| Compound | Symmetry | Case | Theory | Remark | Result | experimental value |
|---|---|---|---|---|---|---|
| vanadium(IV) oxide (VO2) | Pnma, No. 62 | - | r²SCAN+U | - | cell volume per atom 15.2 A^3/atom | VO2 (P21/c): volume = 9.84 Å³/atom (diffraction) |
| Bi3InO6 | R-3 | interstitial O, in the growth that favours it most | r²SCAN with HSE06 band edges | further charges may be stable | formation energy at the VBM for charge state 0 1.74 eV; formation energy at the VBM for charge state -2 3.83 eV | - |
| SnSe5 | C2/m, No. 12 | - | r²SCAN+rVV10 | - | exfoliation energy normalised by in-plane area 19.0 meV Å⁻²; exfoliation energy 78 meV/atom; monolayer ionization potential 6.07 eV | - |
| WMo5Al2 | P-4m2, No. 115 | - | r²SCAN | - | Fermi-level density of states g(EF) in the presence of SOC 0.44 per eV per atom | - |